Calculated properties

* RhTlCl6 (No. 5): r2SCAN+rVV10 occupied Cl 3p band centre relative to the VBM -2.55 eV
* Ba5Ag2N2 (C2/m): r2SCAN+rVV10 E_f -0.43 eV atom⁻¹
* ordered Ba0.5Sr0.5AuGa (No. 164): r2SCAN meta-GGA B_0 50 GPa
* BeZn3Se4 (No. 121): r2SCAN meta-GGA B_0 69 GPa
* CoSrF4 (No. 140): r2SCAN+U electron DOS effective mass 2.2 m_0, CB effective density of states at 300 K 8.3e+19 per cm³, energy separation to the next conduction band of the same spin 0.40 eV, effective mass of a hole (m*_h) 31 m_0, valence band DOS mass 18 m_0, effective density of states at the valence band edge at 300 K 1.8e+21 per cm³
* HfBa7N6 (No. 60): r2SCAN meta-GGA d_NN(Hf–N) 2.06 angstrom, d_NN(Ba–N) 2.57 angstrom
* PuLiCsBr6 (No. 163): HSE06 hybrid DFT theoretical E_g 2.21 eV
* Ta3VRu2 (Cmmm): r2SCAN meta-GGA (remark: metallic, and in good metals electrons carry most of the heat) K/G 2.64, longitudinal sound velocity 5.19 km/s, shear-wave speed c_s 2.61 km/s, Debye velocity 2.92 km/s, Debye temp. 349 K, κ_L,min 0.93 W/(m·K)
* Fr2NaCmI6 (Fm-3m): r2SCAN+rVV10 atomic volume 45.7 A^3/atom
* In2PbCaO6 (No. 146): r2SCAN meta-GGA EFG V_zz (Ca) 2.50 ×10²¹ V/m², asymmetry parameter of the electric field gradient at Ca 0.00, abs(C_Q) for Ca 2.46 MHz, highest zero-field quadrupole resonance frequency of the Ca nuclei 0.528 MHz, EFG V_zz (Pb) 7.32 ×10²¹ V/m², asymmetry parameter of the electric field gradient at Pb 0.00
* ordered Hf0.25Zr0.75Ru (No. 47): r2SCAN meta-GGA atomic volume 17.2 A^3/atom
* NpPuBr6 (C2/m): r2SCAN+rVV10 atomic volume 35.8 A^3/atom
* GaZn2CoSr (No. 123): r2SCAN meta-GGA CIE 1976 lightness 77, colour parameter a* 1, CIE 1976 b* coordinate 2, CIELAB chroma C* 2
* ZnBa2 (No. 139): r2SCAN+rVV10 unscreened Drude plasma frequency ħω_p 3.59 eV, lowest of the three principal unscreened plasma energies 3.10 eV, position of the lowest plasmon resonance 7.58 eV, −ε′/ε″ (633 nm) 0.69, α_s (opaque sample) 43 %, luminous transmittance T_lum for a 10 nm thin film 46 %
* CoLi2GeS4 (No. 7): HSE06 hybrid DFT theoretical E_g 3.07 eV
* CaPtP2O8 (No. 147): r2SCAN meta-GGA hole effective mass in the ab plane 5.5 m_0, hole mass parallel to the c-axis 3.2 m_0
* InZr2C MAX phase: r2SCAN meta-GGA shear elastic modulus 88.9 GPa, Young's modulus E 216 GPa, Poisson's ratio ν 0.22, crystal density 6.98 g/cc, inverse volume compressibility 126 GPa, universal anisotropic index 0.06; vs measured: density 7.1 g/cm³, bulk modulus 127 GPa (211 MAX phase, hexagonal, powder, high-pressure XRD in DAC)
* VCoRuPt (Pmmm): r2SCAN meta-GGA elastic modulus c11 314 GPa, elastic modulus c12 170 GPa, elastic modulus c13 164 GPa, elastic modulus c22 321 GPa, elastic modulus c23 152 GPa, elastic modulus c33 350 GPa
* Li2LaPrO2Te2 (P4mm): r2SCAN meta-GGA E_f -2.46 eV atom⁻¹
* AgMgBa2 (No. 38): r2SCAN meta-GGA average QTAIM charge of Ba 0.97 e, average QTAIM charge of Mg -0.14 e, average QTAIM charge of Ag -1.80 e
* Ga2NbTi3 (No. 164): r2SCAN meta-GGA average Bader volume of Ti 11.8 Å^3, average Bader volume of Nb 19.4 Å^3, average Bader volume of Ga 21.0 Å^3
* Nb2Br8Cl (No. 2): r2SCAN+rVV10 abs(C_Q) for Cl 28.7 MHz, highest zero-field quadrupole resonance frequency of the Cl nuclei 15.2 MHz
* RbKOsF6 (P312): r2SCAN meta-GGA separation of the valence-band edges of the two spin channels 0.61 eV
* NpTlCl6 (No. 163): r2SCAN+U atomic volume 32.9 A^3/atom
* Al9Ni3Si (No. 194): r2SCAN meta-GGA E_f -0.31 eV atom⁻¹
* DyErAg2O4 (P-3m1): r2SCAN meta-GGA d_NN(Ag–O) 2.06 angstrom, d_NN(Er–O) 2.25 angstrom, d_NN(Dy–O) 2.27 angstrom
* BiIrY (No. 189), 193Ir Mössbauer resonance: r2SCAN meta-GGA site-averaged isomer shift δ_IS (rel. to Ir metal) -0.03 mm/s
* ZnSrLi2F6 (No. 146): r2SCAN meta-GGA E_hull 61 meV/atom, cohesive energy E_c 4.43 eV atom⁻¹, crystal density 4.13 g/cc
* In3KCl6 (No. 14): r2SCAN+rVV10 valence-band separation E_v1 − E_v2 0.01 eV
* NiLa5Ge2 (No. 55): r2SCAN meta-GGA unscreened Drude plasma frequency ħω_p 1.77 eV, lowest of the three principal unscreened plasma energies 1.08 eV, position of the lowest plasmon resonance 12.54 eV, α_s (opaque sample) 46 %, luminous transmittance T_lum for a 10 nm thin film 27 %, hyperbolic bandwidth 0.00 eV
* ScPd2In7 (I4/mmm): r2SCAN meta-GGA interband part of Im ε(ω) at a photon energy of 3 eV 14, interband part of Im ε(ω) at a photon energy of 5 eV 5.3
* Sc2CuZn (P4/mmm): r2SCAN meta-GGA EFG V_zz (Sc) 0.31 ×10²¹ V/m², asymmetry parameter of the electric field gradient at Sc 0.72, abs(C_Q) for Sc 1.63 MHz, highest zero-field quadrupole resonance frequency of the Sc nuclei 0.331 MHz, EFG V_zz (Cu) 0.84 ×10²¹ V/m², asymmetry parameter of the electric field gradient at Cu 0.00